First-principles data

| formula | space group | case | lab value | theory | volume [Å³ per atom] |
|---|---|---|---|---|---|
| PbHgS2 | I4/mcm, No. 140 | - | - | LDA | 21.6 |
| ordered Ga1.5Al0.5O3 | Cm, No. 8 | - | - | LDA | 10.3 |
| BaPdO2 | P4/mmm, No. 123 | - | - | SevenNet-l3i5 (machine-learned potential) | 16.7 |
| ordered Ge0.75Sn0.25 | P-6m2, No. 187 | - | - | PET-OMat-S (machine-learned potential) | 27.0 |
| Cd3ZnTe2Se2 | Cmm2, No. 35 | -0.75% strain applied along the [010] axis | - | Stillinger-Weber (force field) | 29.2 |
| Li2TaNbO6 | R-3, No. 148 | (0001) in-plane biaxial strain of +1.2% | - | MACE-MPA-0 (machine-learned potential) | 11.2 |
| CdAl2Se2Te2 | C2, No. 5 | (001) in-plane biaxial strain of -3% | - | SevenNet-0 (machine-learned potential) | 28.8 |
| LiMn2S4 | Fd-3m, No. 227 | -2.25% strain applied along the [110] axis | - | AM05 | 16.3 |
| HfPt2CoSi4 | Pm | - | - | PBE | 15.4 |
| RuNi2Pb | Fm-3m, No. 225 | - | - | PBE | 14.6 |
| face-centered cubic Sc | - | - | volume = 23.41 Å³/atom (diffraction) | revPBE | 25.4 |
| TiVCo2Si2 | P21/m, No. 11 | - | - | PBEsol | 12.2 |